Simulation summary

| formula | symmetry | system | method | result | expt. |
|---|---|---|---|---|---|
| ordered Ge₀.₅Si₀.₅O₂ | #65 | In(Si) defect, 1 of 4 replaced | DFT-PBEsol | lattice parameter along the a axis 6.287 Å; b 6.208 Å; c lattice constant 2.857 Å; average distance from the dopant site to its 6 nearest neighbors 2.070 Å; per-atom volume change ΔV/V0 7.777 % | - |
| R8 Si | - | Ge(Si) defect (site 2 of 2), 1 of 32 replaced | DFT-r2SCAN | lattice parameter along the a axis 9.441 Å; c lattice constant 5.665 Å; average distance from the dopant site to its 4 nearest neighbors 2.431 Å; per-atom volume change ΔV/V0 0.392 % | - |
| TaTi₃Si₄ | #47 | As(Si) defect (site 1 of 2), 1 of 16 replaced | DFT-PBEsol | lattice parameter along the a axis 3.556 Å; b 4.406 Å; c lattice constant 7.485 Å; average distance from the dopant site to its 12 nearest neighbors 2.821 Å; per-atom volume change ΔV/V0 1.271 % | - |
| ZrSnS4 | P2/m | - | PBE+D3(BJ) | lattice parameter along the a axis 5.732 Å; b 3.642 Å; c lattice constant 6.406 Å; ρ 4.202 g/cm³; avg. NN distance rNN 2.557 Å; β angle of the conventional unit cell 91.98 deg | - |
| WOs₂Al | #225 | - | DFT-PBE | lattice parameter along the a axis 6.162 Å | - |
| LiPt₂ | #227 | - | DFT-r2SCAN | lattice parameter along the a axis 7.380 Å | a = 7.6 Å (diffraction) |
| Ta₂ZrN₃ | #189 | - | DFT-PBE | lattice parameter along the a axis 5.286 Å; c lattice constant 2.954 Å; ρ 11.50 g/cm³; avg. NN distance rNN 2.156 Å; minimum nearest-neighbour distance 2.143 Å | - |
| YScSi₂O₇ | #5 | - | DFT-r2SCAN | lattice parameter along the a axis 6.716 Å; b 8.679 Å; c lattice constant 4.683 Å | - |
| ordered W₀.₅Mo₀.₅N | #156 | - | DFT-PBEsol | lattice parameter along the a axis 2.906 Å; c lattice constant 6.321 Å | - |
| ordered Ba₀.₅Sr₀.₅TiO₃ | #160 | P(O) defect (5-fold site), 1 of 18 replaced | DFT-PBEsol | lattice parameter along the a axis 5.667 Å; c lattice constant 13.99 Å; average distance from the dopant site to its 2 nearest neighbors 2.360 Å; per-atom volume change ΔV/V0 4.621 % | - |
| Mo2SSeTe2 | Cm | - | rVV10 | lattice parameter along the a axis 27.72 Å; b 3.440 Å; c lattice constant 5.938 Å; β angle of the conventional unit cell 100.9 deg | - |
| MgPbSSe | #160 | As(S) defect, 1 of 7 replaced | DFT-PBE | lattice parameter along the a axis 4.046 Å; c lattice constant 20.25 Å; average distance from the dopant site to its 3 nearest neighbors 2.797 Å; per-atom volume change ΔV/V0 0.282 % | - |
| In2GaAlSb4 | P3m1 | under -2.4% of biaxial strain in the (0001) plane (on the ordered crystal's own axes) | DFT-PBEsol | lattice parameter along the a axis 4.356 Å; c lattice constant 14.89 Å | - |
| Ga₂AlAs₃ | #186 | Zn(Ga) defect (site 2 of 2), 1 of 12 replaced | DFT-r2SCAN | lattice parameter along the a axis 3.988 Å; c lattice constant 19.82 Å; average distance from the dopant site to its 4 nearest neighbors 2.447 Å; per-atom volume change ΔV/V0 -0.204 % | - |
| LiH₂N | #5 | C(N) defect, 1 of 8 replaced | DFT-PBEsol | lattice parameter along the a axis 6.965 Å; b 10.29 Å; c lattice constant 4.955 Å; average distance from the dopant site to its 2 nearest neighbors 1.119 Å; per-atom volume change ΔV/V0 2.110 % | - |
| PbGe₅ | #12 | - | DFT-PBE | lattice parameter along the a axis 15.81 Å; b 4.133 Å; c lattice constant 10.18 Å; ρ 5.916 g/cm³; avg. NN distance rNN 2.542 Å; β angle of the conventional unit cell 105.7 deg | - |